Computed values

an optimally tuned hybrid (PBE-based) gives anatase TiO2 (space group I41/amd) a calculated excess of the least direct gap over the band gap, by the optimally tuned hybrid of 0.34 eV, a tuned share of exact exchange at short range of 20.6 % and a spread of the Wannier function that it's tuned on of 1.12 Å².
Boltzmann equation in the hybrid HSE06 gives wurtsalt ZnZrN2 (space group P3m1) a share of the lattice thermal conductivity that is tunnelling between modes at 300 K by the Boltzmann equation in HSE06 of 2.48 %, a ratio of the best direction's lattice thermal conductivity to the worst's at 300 K by the Boltzmann equation in HSE06 of 1.07, a lattice thermal conductivity in its worst direction at 300 K by the Boltzmann equation in HSE06 of 8.87 W/(m K), a mean width of the phonons, as a share of their frequency, at 300 K by the Boltzmann equation in HSE06 of 2.99 % and a mean lattice thermal conductivity in HSE06 at 300 K of 9.3 W/(m K).
r2SCAN meta-GGA gives hexagonal O8W3Zn2 (space group P6_3mc) a bulk modulus of 199 GPa.
r2SCAN meta-GGA predicts that AsGa(100) surface has a surface energy of 0.97 J/m². As measured, AsGa (F-43m) has a surface energy of 0.76 J/m² ((110) face, fracture surface energy).
r²SCAN+U gives trigonal CoKO6Pt2(0001) surface (space group P-31m) (non-spin-polarized) an ionization potential of 3.09 eV.
r²SCAN with independent particles and HSE06's gap, at long wavelengths predicts that rhombohedral Ba4O6Zr (space group R-3c) has a long-wave birefringence by independent particles of 0.033 and a long-wave refractive index by independent particles of 1.97.
HSE06+D3 predicts that tetragonal HfO8Ti3 (space group P-4m2) has a calculated least direct gap of 3.82 eV, a density of 5.30 g/cm³ and an energy above competing phases of 37 meV/atom.
r2SCAN meta-GGA gives InS2Tl-III a bulk modulus of 53 GPa.
HSE06 hybrid DFT gives hexagonal B6CrHg3Mo2P12 (space group P-62m) a largest atomic moment of 1.40 μB and a magnetisation of 0.03 T.
r2SCAN meta-GGA predicts that tetragonal Al4PtSi2Sr (space group P4/mmm) has an energy of formation of -0.62 eV per atom.
r2SCAN meta-GGA gives orthorhombic AlO4Sb (space group Cmmm) a density of 5.77 g/cm³, an energy above competing phases of 8 meV/atom and a cohesive energy of 5.22 eV/atom.
a switching path (energies and Berry phases in r²SCAN+U) gives Zn3MoO6 (space group R3) an ideal switching field of 7.1 MV/cm.
r²SCAN with the coupling to phonons gives TiGe2 (space group P6222) (spin-orbit: if heavy) a Sommerfeld coefficient γ in r2SCAN, with any correction for spin-orbit coupling of 4.14 mJ/(mol K²).
r²SCAN+rVV10 predicts that InGaP2 (space group Pmn21) has a calculated band gap of 1.50 eV. In the lab, Ga0.5In0.5P (alloy, F-43m) shows a band gap of 1.9 eV (298 K, direct, random alloy (disordered Ga/In)).
r²SCAN+rVV10 predicts that rhombohedral In2MgN2 (space group R-3m) has a shear modulus of 65 GPa and a Young's modulus of 164 GPa.
r2SCAN meta-GGA gives orthorhombic CPrRe2Si(112) surface (space group Cmcm) a surface energy of 1.88 J/m².
r²SCAN+U predicts that rhombohedral HgNi3O8Te2 (space group R-3m) has a shear modulus of 38 GPa and a Young's modulus of 100 GPa.
HSE06 hybrid DFT gives rhombohedral CaN2Sn (space group R-3m) a calculated least direct gap of 2.90 eV. Experiment gives it a band gap of 2.3 eV (UV-vis diffuse reflectance).
r²SCANh gives monoclinic NbO4V (space group P2/c) a net moment of 0.00 μB per atom.
r2SCAN meta-GGA predicts that orthorhombic AlGdO3 has a shear modulus of 123 GPa and a Young's modulus of 307 GPa. Experiment gives it a shear modulus of 120 GPa (perovskite, isotropic aggregate).
r2SCAN meta-GGA gives rhombohedral NV (space group R3m) an energy of formation of -1.33 eV per atom. When NV (B1, Fm-3m) is measured, the formation enthalpy is -217.3 kJ/mol, or -1.126 eV/atom.
r²SCAN, with independent particles gives tetragonal Nb4Sb2Si (space group I4/mcm) (gap: HSE06) a thickness for an optical density of 3 at 193 nm of 44 nm, a film's refractive index n at 193 nm of 1.87 and a film's extinction coefficient k at 193 nm of 2.40.
r2SCAN meta-GGA gives monoclinic Li3Lu4Na3O9(001) surface (space group P2/m) a surface energy of 0.59 J/m².
Boltzmann equation in r²SCAN+U gives rhombohedral BO3W (space group R-3c) (temperature: 300) a mean width of the phonons, as a share of their frequency, at 300 K by the Boltzmann equation in r2SCAN+U of 0.60 % and a share of the lattice thermal conductivity that is tunnelling between modes at 300 K by the Boltzmann equation in r2SCAN+U of 1.00 %.
r2SCAN meta-GGA predicts that tetragonal MgNaRbSb (space group P4/nmm) has an energy of formation of -0.45 eV per atom.
r²SCAN+rVV10 gives tetragonal Ca3Hg2Se3 (space group P4/mmm) a net moment of 0.00 μB per atom.
r²SCAN+rVV10 gives monoclinic BiIO7S (space group P2_1/c) a density of 6.00 g/cm³, an energy above competing phases of 17 meV/atom and a cohesive energy of 3.82 eV/atom.
MPB, on r²SCAN with the gap of HSE06 predicts that monoclinic NaO6ScTi2 (space group C2/c) has a shortest wavelength at which a waveguide's dispersion is anomalous of 669 nm.
r2SCAN meta-GGA predicts that tetragonal Ag3Mg (space group P4/mmm) has a bulk modulus of 88 GPa.
r²SCAN+U predicts that monoclinic CaFe3Na4O16P4 (space group P2/m) (remark: the magnetic order is undecided) has a net moment of 0.14 μB per atom.
HSE06 hybrid DFT gives rhombohedral Mo4Se3Te5 (space group R3m) a calculated least direct gap of 1.56 eV and a calculated band gap with spin-orbit coupling of 1.19 eV.
r2SCAN meta-GGA predicts that tetragonal Cu2Pd4S (space group P4/mmm) has a ratio of the second-greatest to the greatest of the three principal plasma energies of 0.83, a share of sunlight that a flat surface absorbs of 38 %, a transmittance of daylight through a film 10 nm thick of 24 %, a plasmonic quality −ε1/ε2 at 633 nm of 0.40, a reflectance at 633 nm of 65 % and a contrast of the reflectance between polarisations at 633 nm of 4 points.